Computed values

We ran r2SCAN+D3(BJ)-ATM on the (0 0 1) facet of KAt (space group Fm-3m, no. 225) (14.4 Å film) and found that its electron affinity is 1.87 eV.
When iridium platinum palladium germanide (IrPtPd2Ge4) (space group Pm, no. 6) is calculated with DFT (LDA), the density of states within about 0.4 eV of the Fermi level is 0.304 states/eV per atom.
When a zinc-for-silicon substitution in vanadium silicide (VSi2) (space group P3_212, no. 153) (1 in 18) is calculated with DFT (LDA), the density of states within about 0.4 eV of the Fermi level is 0.460 states/eV per atom.
We ran r2SCAN+SOC on an indium-for-tin substitution (site 1 of 2) in TiPt12Sn3 intermetallic (space group P4/mmm, no. 123) (1 in 6) and found that its density of states within about 0.4 eV of the Fermi level is 0.358 states/eV per atom.
We ran RS-DDH on a neutral zinc vacancy (site 4 of 8) in Zn8S3Se3Te2 (space group P3m1, no. 156) (48-atom cell) and found that its calculated gap between filled and empty levels is 0.000 eV and its largest spin moment on one atom is 0.104 μB.
We ran DFT (PBEsol) on MgYHgTl intermetallic (space group F-43m, no. 216) and found that its lattice constant a is 7.196 Å, its density is 9.238 g/cm³, its mean distance to the nearest neighbour is 3.116 Å and its shortest distance between two atoms is 3.116 Å.
We ran DFT (PBEsol) on CoRh2Se3S (space group R-3m, no. 166) and found that its volume is 17.3 Å³ per atom.
When Li substituting for Ga in Hf2Cu2Ga (space group P4/mbm) (1 in 6) is calculated with DFT (PBEsol), the substitution energy is 1.74 eV.
When a two-dimensional (2D) nanosheet of CuGeO3 is calculated with r2SCAN+rVV10, the ionization potential is 6.91 eV.
We ran DFT (r2SCAN) on a neutral titanium-on-indium antisite in titanium indium tin carbide (Ti4InSnC2) (space group P-6m2, no. 187) (32-atom cell, from the pure elements) and found that its defect formation energy is 1.31 eV.
We ran DFT (r2SCAN) on the (0 0 1) facet of zirconium copper germanide (ZrCuGe) (space group Pnma, no. 62) (11.0 Å film) and found that its work function is 3.40 eV.
We ran r2SCAN+SOC on the (110) surface of ZrAu2Al (space group Fm-3m) (4.6 Å film) and found that its density of states within about 0.2 eV of the Fermi level is 0.756 states/eV per atom.
As measured, undoped Bi2Se2Te (alloy, R-3m) has a band gap of 0.25 eV (ARPES at 10-80 K). We ran DD-RSH-CAM on a sodium-for-bismuth substitution in tetradymite-type Bi2Se2Te (1 in 14) (remark: doubtful: the k-mesh, or the interpolation on it, may be too coarse) and found that its calculated widest gap near the Fermi level is 1.089 eV.
In the lab, Ga (Cmce) shows a work function of 4.2 eV. When the (0 1 0) facet of Ga (space group Cmcm, no. 63) (16.0 Å film) is calculated with hybrid DFT (HSE06), the work function is 4.40 eV.
Measurements on AgCl (Fm-3m) find an ionisation energy of 6 eV (photoemission threshold). We ran WC on the (11-20) facet of silver chloride (AgCl) (space group R3m, no. 160) (4.2 Å film) and found that its ionization potential is 6.01 eV.
When a neutral Ta interstitial in Ta2AlC (space group R3m) (28-atom cell, from the pure elements) is calculated with SevenNet-l3i5 (machine-learned potential) (remark: doubtful: the cell, or its vacuum, may be too small for this result), the defect formation energy is 1.51 eV.
We ran M06-SX on a neutral arsenic-on-phosphorus antisite (site 2 of 2) in In7P2As4Sb (space group P1, no. 1) (42-atom cell) and found that its calculated gap between filled and empty levels is 0.000 eV.
We ran DFT (LDA) on a zirconium-for-hafnium substitution in HfNiAl5 intermetallic (space group P4/mmm, no. 123) (1 in 4) and found that its density of states within about 0.4 eV of the Fermi level is 0.385 states/eV per atom.
We ran rVV10 on a two-dimensional (2D) nanosheet of titanium hafnium tantalum selenide (TiHfTaSe6) (space group Cm, no. 8) (2 layers) and found that its cleavage energy is 0.46 J/m².
When a neutral carbon interstitial defect in TaRhNi2 intermetallic (space group Amm2, no. 38) (32-atom cell, from the pure elements) is calculated with DFT (PBEsol), the defect formation energy is 1.62 eV.
When a neutral platinum-on-molybdenum antisite in Mo2RhPt intermetallic (space group P4/mmm, no. 123) (32-atom cell, from the pure elements) is calculated with r2SCAN-L (remark: doubtful: it includes the strain energy of another functional's geometry), the defect formation energy is 0.14 eV.
When the (10-10) facet of Y3PBi2 (space group P-3m1, no. 164) (7.3 Å film) is calculated with DFT (PBEsol), the density of states within about 0.2 eV of the Fermi level is 0.765 states/eV per atom.
When the (100) surface of Cs2ReFBr5 (space group I4mm) (3.7 Å film) is calculated with r2SCAN+D3(BJ) (remark: not the ground state), the ionization potential is 5.69 eV.
We ran DFT (PBEsol) on a neutral aluminum vacancy in Ti3MoAl2 intermetallic (space group P-3m1, no. 164) (54-atom cell) and found that its density of states within about 0.4 eV of the Fermi level is 0.648 states/eV per atom.
When a neutral H interstitial in Cs2PaF7 (space group C2/c) (40-atom cell) is calculated with vdW-DF2, the calculated widest gap near the Fermi level is 2.564 eV and the calculated gap between filled and empty levels is 2.564 eV.
When the (1 0 0) facet of yttrium iridium gallium silicide (YIr2GaSi) (space group P4/nmm, no. 129) (8.1 Å film) is calculated with DFT (r2SCAN), the calculated band gap is 0.00 eV.
When barium nickel oxide (BaNiO2) (space group P3_121, no. 152) is calculated with DFT (PBEsol), the net moment is 0.50 μB per atom.
When CaCuIn intermetallic (space group P-62m, no. 189) is calculated with DFT (PBEsol), the bulk modulus is 57 GPa.
When yttrium gallium tin germanide (Y4Ga2Sn3Ge) (space group Cm, no. 8) is calculated with DFT (PBEsol), the energy of formation is -0.69 eV per atom.
We ran hybrid DFT (HSE06) on a neutral bismuth-on-yttrium antisite (site 1 of 2) in Y8Sn5Bi intermetallic (space group I-4, no. 82) (28-atom cell) and found that its density of states within about 0.4 eV of the Fermi level is 0.366 states/eV per atom.
When an antimony-for-tin substitution in TaFe2Sn intermetallic (space group Fm-3m, no. 225) (1 in 8) is calculated with DFT (r2SCAN) (remark: not the ground state), the density of states within about 0.4 eV of the Fermi level is 0.867 states/eV per atom, the spin polarisation near the Fermi level is -58.47 %, the net spin moment of the cell is 25.3 μB and the largest spin moment on one atom is 2.078 μB.
We ran PET-OMat-S (machine-learned potential) on Ti2Pt2CoCu3 (space group Pm) and found that its bulk modulus is 174 GPa.